crystal & space group & system & experiment & method & remark & result \\
\hline
scheelite CaO$_4$W & - & -0.75% biaxial strain parallel to (001) & - & r2SCAN & - & out-of-plane strain normal to (001) 0.551 % \\
ordered Ta$_{0.75}$Nb$_{0.25}$W & P4/mmm, No. 123 & - & - & LAK & - & D(E) averaged from about 0.2 eV below to about 0.2 eV above E$_F$ 0.775 states/eV per atom \\
BaCaCu$_4$Si$_4$ & Cmmm, No. 65 & - & - & rMS-RPBEl & - & ΔH$_f$ -0.25 eV atom⁻¹ \\
YNbO4 & Cmc21 & - & YNbO4 (C2/c): volume 12.22 Å³/atom (diffraction) & r²SCAN+rVV10 & - & volume per atom 12.9 Å3/atom \\
CaSnSr & Pnma, No. 62 & - & - & PET-MAD-S 1.6 (machine-learned potential) & - & ΔH$_f$ -0.81 eV atom⁻¹ \\
rhombohedral double perovskite Ba$_2$BiO$_6$Ta & - & at p = 20 GPa & - & r2SCAN & - & lattice parameter a 5.910 Å; unit-cell edge length c 13.94 Å; calculated density 8.984 g/cm³; average nearest-neighbor distance 2.106 Å; minimum first-shell coordination distance d$_{min}$ of Ta 1.950 Å; d$_{max}$ from Ta to its first coordination shell 1.950 Å \\
AsO$_8$Sr$_3$V & R3m, No. 160 & - & - & PET-MAD-S 1.6 (machine-learned potential) & doubtful: the cell and its end members may not have kept one structure & mixing energy relative to Sr$_3$V$_2$O$_8$ and Sr$_3$As$_2$O$_8$ in the R$\bar{3}$m structure -2.800 meV/atom \\
AlBNP & P3m1 & - & - & mTASK & - & calculated E$_{gap}$ 2.11 eV \\
L12 GaPt$_3$ & - & - & - & HSE06 & - & lowest optical phonon frequency at Γ (imaginary shown as negative) 100.0 cm-1 \\
Al$_2$As$_5$GaIn$_2$ & I$\bar{4}$m2, No. 119 & - & - & r2SCAN & - & ΔH$_f$ -0.48 eV atom⁻¹ \\
Ba$_4$CaS$_2$Se$_3$ & Cm, No. 8 & - & - & PET-OMat-S (machine-learned potential) & - & volume per atom 33.8 Å3/atom \\
ZrAl3-type InPd$_3$ & I4/mmm, No. 139 & - & - & MS2 & doubtful: the average over energy may be far from the value at the Fermi level itself, and can even change the other way & D(E) averaged from about 0.2 eV below to about 0.2 eV above E$_F$ 0.507 states/eV per atom \\
Cs$_2$CuF$_6$K double perovskite & - & -0.8% biaxial strain parallel to (111) & - & PBEsol & - & volume per atom 17.6 Å3/atom \\
NbO$_6$Pb$_2$Sn & R3m, No. 160 & - & - & HSE06 & - & calculated E$_{gap}$ 0.00 eV \\
ordered SnS$_{1.5}$Se$_{0.5}$ & Ima2, No. 46 & (001) in-plane biaxial strain of -3%, no out-of-plane cell relaxation & - & PET-MAD-S 1.6 (machine-learned potential) & - & strain energy 16.01 meV/atom; average of the two in-plane principal stresses (tension taken as positive) -3.735 GPa \\
ReSeTe$_3$Ti & P3m1, No. 156 & - & - & SOGGA & doubtful & magnetization M 0.02 μB/atom \\